ordered Zr0.5Ti0.5O2 [P2/c] by the RPA on formation and cohesion (on r2SCAN's orbitals) (remark: from hcp Zr and hcp Ti) -> random-phase-approximation (RPA) formation energy -3.38 eV/atom [expt.: ZrTiO4 (Pbcn): formation enthalpy = -2024.1 kJ/mol (298 K)]
BaI2 [Fm-3m] by the RPA on formation and cohesion (on r2SCAN's orbitals) -> random-phase-approximation (RPA) formation energy -2.09 eV/atom, cohesive energy in the random-phase approximation 3.47 eV/atom [expt.: BaI2 (PbCl2 type, Pnma): formation enthalpy = -144 kcal/mol (298 K); BaI2 (Pnma): cohesive energy = 236.3 kcal/mol, or 3.416 eV per atom]
CaF2-type PtAl2 by the RPA on formation and cohesion (on r2SCAN's orbitals) -> random-phase-approximation (RPA) formation energy -0.90 eV/atom, cohesive energy in the random-phase approximation 4.91 eV/atom [expt.: formation enthalpy = -252 kJ/mol, or -0.8706 eV/atom (quoted from the de Boer and Pretorius compilations)]
MgSiF6 [R-3] by the RPA on formation and cohesion (on r2SCAN's orbitals) -> random-phase-approximation (RPA) formation energy -3.57 eV/atom, cohesive energy in the random-phase approximation 4.84 eV/atom
CaPtTl2 [Cmcm] by the RPA on formation and cohesion (on r2SCAN's orbitals) -> random-phase-approximation (RPA) formation energy -0.45 eV/atom, cohesive energy in the random-phase approximation 3.34 eV/atom
MgAs2O6 [P-31m] by the RPA on formation and cohesion (on r2SCAN's orbitals) -> random-phase-approximation (RPA) formation energy -1.90 eV/atom, cohesive energy in the random-phase approximation 4.32 eV/atom
LaYRhAl4Si2 [I4mm] by the RPA on formation and cohesion (on r2SCAN's orbitals) -> random-phase-approximation (RPA) formation energy -0.74 eV/atom
YNiSi [P-6m2] by the RPA on formation and cohesion (on r2SCAN's orbitals) -> random-phase-approximation (RPA) formation energy -0.79 eV/atom, cohesive energy in the random-phase approximation 5.12 eV/atom
Cu2ScGaS4 [I-4] by the RPA on formation and cohesion (on r2SCAN's orbitals) -> random-phase-approximation (RPA) formation energy -1.02 eV/atom, cohesive energy in the random-phase approximation 4.03 eV/atom
MgSc2ZrO6 [R3] by the RPA on formation and cohesion (on r2SCAN's orbitals) (remark: from hcp Zr) -> random-phase-approximation (RPA) formation energy -3.60 eV/atom
BeB2C2 [Pmc21] by the RPA on formation and cohesion (on r2SCAN's orbitals) -> random-phase-approximation (RPA) formation energy -0.17 eV/atom, cohesive energy in the random-phase approximation 5.89 eV/atom
Ra2LaTaO6 [R-3] by the RPA on formation and cohesion (on r2SCAN's orbitals) -> random-phase-approximation (RPA) formation energy -3.29 eV/atom
ordered Ba0.5Ca0.5B2C2 [P4/nbm] by the RPA on formation and cohesion (on r2SCAN's orbitals) -> random-phase-approximation (RPA) formation energy -0.37 eV/atom, cohesive energy in the random-phase approximation 5.79 eV/atom
antifluorite Ir2P by the RPA on formation and cohesion (on r2SCAN's orbitals) -> random-phase-approximation (RPA) formation energy -0.33 eV/atom, cohesive energy in the random-phase approximation 6.27 eV/atom
Nb5Sn3 [I4/mcm] by the RPA on formation and cohesion (on r2SCAN's orbitals) (remark: from white Sn) -> random-phase-approximation (RPA) formation energy -0.28 eV/atom
ScRh3Al [C2/m] by the RPA on formation and cohesion (on r2SCAN's orbitals) -> random-phase-approximation (RPA) formation energy -0.87 eV/atom, cohesive energy in the random-phase approximation 5.69 eV/atom
PF3 [P63] by the RPA on formation and cohesion (on r2SCAN's orbitals) -> random-phase-approximation (RPA) formation energy -2.38 eV/atom, cohesive energy in the random-phase approximation 3.76 eV/atom
rhombohedral LaAlO3 by the RPA on formation and cohesion (on r2SCAN's orbitals) -> random-phase-approximation (RPA) formation energy -3.64 eV/atom [expt.: formation enthalpy = -1801.6 kJ/mol (perovskite, 298 K)]
FeAsTe [P21212] by the RPA on formation and cohesion (on r2SCAN's orbitals) (remark: from grey As) -> random-phase-approximation (RPA) formation energy -0.24 eV/atom
Y2GaP [Cmcm] by the RPA on formation and cohesion (on r2SCAN's orbitals) -> random-phase-approximation (RPA) formation energy -1.28 eV/atom, cohesive energy in the random-phase approximation 4.94 eV/atom
Si2O3Se [Ima2] by the RPA on formation and cohesion (on r2SCAN's orbitals) -> random-phase-approximation (RPA) formation energy -2.36 eV/atom, cohesive energy in the random-phase approximation 5.47 eV/atom
Y4PdPt [Pmc21] by the RPA on formation and cohesion (on r2SCAN's orbitals) -> random-phase-approximation (RPA) formation energy -0.80 eV/atom, cohesive energy in the random-phase approximation 5.17 eV/atom
RuCuZn2 [Cmcm] by the RPA on formation and cohesion (on r2SCAN's orbitals) -> random-phase-approximation (RPA) formation energy -0.08 eV/atom, cohesive energy in the random-phase approximation 3.09 eV/atom
(KrF2)2·HF [Cm] by the RPA on formation and cohesion (on r2SCAN's orbitals) -> random-phase-approximation (RPA) formation energy -0.32 eV/atom, cohesive energy in the random-phase approximation 1.07 eV/atom